Cl6Cs2GaLi (No. 164); DFT-PBEsol (remark: without LO-TO splitting); top zone-centre optical mode 359 1/cm
F2NiO2 (No. 2); rVV10 (remark: without LO-TO splitting); top zone-centre optical mode 1184 1/cm
NaBaAgGeSe4 (I-4); SevenNet-0 (machine-learned potential) (remark: without LO-TO splitting); top zone-centre optical mode 236 1/cm
Li2MgSnTe4 (No. 82), at 3 GPa; WC (remark: without LO-TO splitting); top zone-centre optical mode 404 1/cm
FeNi5 (Cmmm); EAM (force field) (remark: without LO-TO splitting); top zone-centre optical mode 315 1/cm
CaNP (No. 11); DFT-PBEsol (remark: without LO-TO splitting); top zone-centre optical mode 949 1/cm
AlN (F-43m); DFT-PBEsol (remark: without LO-TO splitting); top zone-centre optical mode 648 1/cm; vs experimental value: AlN (F-43m): highest zone-centre phonon = 646 cm⁻¹ (film, infrared spectroscopic ellipsometry)
Al2Ir2NiZnZr3 (No. 38); DFT-PBEsol (remark: without LO-TO splitting); top zone-centre optical mode 311 1/cm
BGa3P4 (No. 115); PET-OMAD-S (machine-learned potential) (remark: without LO-TO splitting); top zone-centre optical mode 633 1/cm
Ag5Sn (P-62m); DFT-r2SCAN (remark: without LO-TO splitting); top zone-centre optical mode 154 1/cm
LaPdGaZn (R3m); DFT-PBEsol (remark: without LO-TO splitting); top zone-centre optical mode 206 1/cm
AlInLa2O2Sr4 (No. 139); DFT-HSE06 (remark: without LO-TO splitting); top zone-centre optical mode 335 1/cm
ordered Si0.5Ge0.5 (No. 186), +1% biaxial strain in the (10-10) plane, other dimensions held; DFT-r2SCAN (remark: without LO-TO splitting); top zone-centre optical mode 407 1/cm; vs experimental value: Si0.5Ge0.5 (diamond-type random alloy, Fd-3m): highest zone-centre phonon = 490 cm⁻¹ (film, 300 K, Raman scattering)
Nb2O2IBr3 (P1), +3% uniaxial strain along [010], other dimensions held; HSE06+D3(BJ) (remark: without LO-TO splitting); top zone-centre optical mode 527 1/cm
AlGeSb (No. 164); DFT-HSE06 (remark: without LO-TO splitting); top zone-centre optical mode 388 1/cm
ordered Ga0.2Al0.8P (No. 82); DFT-PBEsol (remark: without LO-TO splitting); top zone-centre optical mode 436 1/cm
ClLaO3Se (No. 11); r2SCAN+D4 (remark: without LO-TO splitting); top zone-centre optical mode 859 1/cm
InP, -2% biaxial strain in the (110) plane; DFT (LDA) (remark: without LO-TO splitting); top zone-centre optical mode 320 1/cm; vs experimental value: InP (F-43m): highest zone-centre phonon = 304 cm⁻¹ (at room temperature, by Raman scattering, on a single crystal)
AuBaPSr (No. 216); DFT-r2SCAN (remark: without LO-TO splitting); top zone-centre optical mode 146 1/cm
MgHg3S2Te2 (Amm2); DFT-PBEsol (remark: without LO-TO splitting); top zone-centre optical mode 303 1/cm
AlCuLaSi2 (No. 119); DFT-PBEsol (remark: without LO-TO splitting); top zone-centre optical mode 378 1/cm
CdScZnZr (No. 139), on the lattice of YZrZnCd; DFT-PBEsol (remark: without LO-TO splitting); top zone-centre optical mode 208 1/cm
MnN2Sn (No. 122), on the lattice of ZnSnN2; DFT-r2SCAN (remark: without LO-TO splitting); top zone-centre optical mode 675 1/cm
W2SnS3Se3 (Cm), +0.8% biaxial strain in the (001) plane; PET-OMat-S+D3(BJ) (machine-learned potential) (remark: without LO-TO splitting); top zone-centre optical mode 352 1/cm